Simulation summary

## CaHfO3 (calcium hafnate) (space group Cmcm)
HSE06 results
theoretical direct band gap: 4.87 eV

## Hg3S2Cl2 (space group Cmcm)
HSE06 results
theoretical direct band gap: 3.00 eV
observed: Hg3S2Cl2 (Pm-3n): band gap 2.56 eV (powder, 295 K, diffuse reflectance)